Simulation summary

wurtzite beryllium monoxide in P63mc, +1% (0001) biaxial strain; DFT (r2SCAN); theoretical min. direct gap: 8.121 eV; vs experimental value: unstrained BeO (P63mc): band gap = 10.6 eV
Ga3Sb3N4As2 in Cm; DFT (LDA) (remark: doubtful: it includes the strain energy of another functional's geometry); E_f: 0.14 eV/atom
Sn2HfSiO8 in R3m; PET-MAD-S 1.6 (machine-learned potential); lowest q = 0 optical phonon frequency ν_opt (minus sign if imaginary): -155.3 cm^-1
AlFeSc2O6 in C2/m; LAK (remark: doubtful); maximum local spin moment: 3.950 μ_B
LiTaO3 (lithium metatantalate) in R-3c, external pressure of 8 GPa; DFT (PBE); effective mass of electrons: 0.66 m_e
AlBNAs in P-6m2; DFT (LDA); average volume per atom: 15.1 Å3/atom
Sn3C2Ge in P3m1; PET-OMat-S (machine-learned potential) (remark: without LO-TO splitting); ω_max(Γ): 528 cm^-1
NiAg2 in Immm, on the lattice of NiCu2; DFT (LDA); average DOS within approximately ±0.2 eV of the Fermi level: 0.344 states/eV per atom; mean Fermi velocity ⟨v_F⟩: 7.725 10⁵ m/s
AgH4YO4 in P2/m; PBE+D3(BJ); E_f: -1.49 eV/atom
HfNbAlC in P-3m1, P-3m1 order with 17% unlike pairs; AM05 (remark: doubtful: it includes the strain energy of another functional's geometry); energy relative to the P-3m1 ordering with 0% unlike pairs: -6.322 meV per atom
Au2AgN in P4/mmm; DFT (PBEsol); average volume per atom: 19.0 Å3/atom
ordered CoGe0.25Si0.75 in P21; SevenNet-l3i5 (machine-learned potential); E_f: -0.53 eV/atom
L12 Ir3Ta in Pm-3m; DFT (PBEsol); average volume per atom: 14.7 Å3/atom; vs experimental value: volume = 14.70 Å³/atom (diffraction)
PtNiGeSi in Pmc21, -1% biaxial strain in the (001) plane; PET-OMat-S (machine-learned potential); strain energy: 1.502 meV per atom; average in-plane stress (tensile positive): -1.702 GPa
ReVSe4, 2D slab; DFT (PBEsol); ionization energy: 5.20 eV
AgP2BiTe6, 2D slab; DFT (r2SCAN); theoretical min. direct gap: 0.974 eV
Ruddlesden-Popper distrontium stannate in I4/mmm, -2% (001) biaxial strain; CHGNet 0.3.0 (machine-learned potential); average volume per atom: 15.0 Å3/atom
SnTi2PbO6 in P4/mmm; DFT (LDA); theoretical min. direct gap: 1.101 eV
Ni5Co4Fe2Mn in Pmm2, +0.8% (001) biaxial strain; MACE-MPA-0 (machine-learned potential); strain energy: 0.904 meV per atom; average in-plane stress (tensile positive): 1.574 GPa
α-quartz silicon(IV) oxide, +1% (0001) biaxial strain; BKS (force field) (remark: without LO-TO splitting); ω_max(Γ): 1227 cm^-1; vs experimental value: unstrained SiO2 (P3221): highest zone-centre phonon = 1157 cm⁻¹ (1.5 K, infrared reflectivity fit)
Bi2ScSbTe6 in R3m, -1.2% (0001) biaxial strain; PET-MAD-S 1.6+D3(BJ) (machine-learned potential); average volume per atom: 32.5 Å3/atom
Mo4Ta3Ti in Cmm2; DFT (r2SCAN); average volume per atom: 16.6 Å3/atom
Ti3CaBa2O9 in Cmmm, +2.4% [001]/[100] shear strain; DFT (r2SCAN) (remark: doubtful: the result may have an error that comes from the set-up or the analysis); effective mass of electrons: 0.63 m_e
Zr4S5Se3 in Pm; PBE+D3(BJ); average nearest-neighbor distance at the 6-coordinate Zr site: 2.627 angstrom